Simulation summary

PBE+D3 predicts that spinel Cr2CdSe4 (Fd-3m, no. 227) (remark: D3 may have made this false) has a unit-cell parameter a of 10.699 angstrom. When Cr2CdSe4 (Fd-3m) is measured, a = 10.755 Å (spinel). optB88-vdW gives alpha-WB (I41/amd, no. 141) a cell volume per atom of 10.5 Å^3/atom. Experimentally, it has a volume of 10.27 Å³/atom (diffraction).